1. Pd₂Pt₂Co [I4/mmm], P = 10 GPa: DFT (PBEsol) volume 13.5 Å^3/atom
2. chalcopyrite AlCuS₂, +0.5% (001) biaxial strain: hybrid DFT (HSE06) calculated smallest valence-to-conduction band gap at the same k-point 3.175 eV, m_h* (harmonic average over directions) 0.793 m0, E_strain 0.182 meV/atom, mean in-plane normal stress in the tension-positive convention 0.654 GPa [experiment: unstrained AlCuS2 (I-42d): hole mass 1.1 m_e (single crystal, heavy holes, topmost valence band V1, from exciton translation mass 1.0-1.3, exciton reflectivity analysis); unstrained AlCuS2 (chalcopyrite, I-42d): band gap 3.49 eV]
3. Sr5BiPO2 [Cm]: r²SCAN+D3(BJ) calculated band gap E_g 1.48 eV
4. GaAu₂Mg₂ [Immm]: DFT (PBEsol) N(E) within ~0.2 eV of E_F 0.281 states/eV per atom
5. CaAs [P6̄2m], uniaxial strain ∥ [0001]: +1%, transverse dimensions constant: vdW-DF-C09 N(E) within ~0.4 eV of E_F 0.132 states/eV per atom
6. Al₄NiCo₃ [P3m1]: rVV10 calculated band gap E_g 0.00 eV
7. NbBaS₃ [Pm3̄m], +1.5% (001) biaxial strain: DFT (PBEsol) calculated band gap E_g 0.00 eV
8. Ga₂ZnAu₉ [P4/mmm]: DFT (r2SCAN) N(E) within ~0.4 eV of E_F 0.345 states/eV per atom
9. ZnV₇ [I4/mmm]: DFT (r2SCAN) compression modulus 182 GPa
10. In₄HgP₄Te [R3m]: DFT (r2SCAN) enthalpy of formation -0.31 eV/atom
11. EuCuAs [I41md]: BEEF-vdW (remark: doubtful: it includes the strain energy of another functional's geometry) enthalpy of formation -0.78 eV/atom
12. In3B2As4Sb [Cm]: PET-MAD-S 1.6 (machine-learned potential) (remark: without LO-TO splitting) highest-frequency Γ mode without LO–TO splitting 568 cm-1
13. scheelite-type WBaO₄ [I4₁/a]: hybrid DFT (HSE06) enthalpy of formation -2.70 eV/atom [experiment: formation enthalpy -402 kcal/mol (298 K)]
14. AgYO₂ [R3̄m]: DFT-LDA (remark: doubtful: it includes the strain energy of another functional's geometry) enthalpy of formation -2.52 eV/atom
15. PbSrCu₂Lu₂S₆ [Amm2], under uniaxial strain of +0.75% in the [100] direction: hybrid DFT (HSE06) maximum first-shell bond length around strontium 3.085 angstrom, mean lateral strain ε_lat -0.156 %
16. WFeS₂Se₂ [C2/m], using the SnWS₂Se₂ cell parameters: HLE17 magnetic moment 0.63 μB/atom
17. SiO₂ [Ia3̄d], +1.5% (111) biaxial strain: DFT (r2SCAN) (remark: without LO-TO splitting) highest-frequency Γ mode without LO–TO splitting 1210 cm-1 [experiment: unstrained SiO2 (P42/mnm): highest zone-centre phonon 966.2 cm⁻¹ (Raman)]
18. Pb₂ZrCaO₆ [F4̄3m]: DFT (r2SCAN) enthalpy of formation -2.21 eV/atom
19. Sc2SeTe2 [R-3m]: rVV10 volume 28.0 Å^3/atom
20. Cu₂NiCoLa₂Si₄ [P4mm], +3% (110) biaxial strain: LAK R(589 nm) 45.72 %, n(589 nm) 2.386, k at 589 nm 2.473, n(193 nm) 1.750, k at 193 nm 2.132
21. BeCd₅S₃Te₃ [Cm], -1.2% (001) biaxial strain: DFT (r2SCAN) a-axis length 15.89 angstrom, b-axis lattice constant 4.250 angstrom, unit-cell parameter c 10.09 angstrom, volumetric mass density 5.297 g/cm3, mean distance to the closest neighbouring atom 2.488 angstrom, shortest S–X distance (X in the first shell) 2.106 angstrom
22. Mo₂SSe₃ [P3m1], -1.5% (0001) biaxial strain: r²SCAN+D3(BJ) lowest zone-centre optic mode frequency (negative when imaginary) 27.99 cm-1
23. C₂N₂S₃ [Pnma], P = 4 GPa: HSE06+D3 a-axis length 9.708 angstrom, b-axis lattice constant 12.06 angstrom, unit-cell parameter c 3.841 angstrom, volumetric mass density 2.189 g/cm3, mean distance to the closest neighbouring atom 1.430 angstrom, shortest S–X distance (X in the first shell) 1.668 angstrom [experiment: C2N2S3 (Pnma): a = 10.06, b = 12.715, c = 4.24 Å (diffraction, on the paper's own axes)]
24. Cd₄Se₃Te [R3m]: r²SCAN+rVV10 (remark: doubtful: it includes the strain energy of another functional's geometry) enthalpy of formation -0.65 eV/atom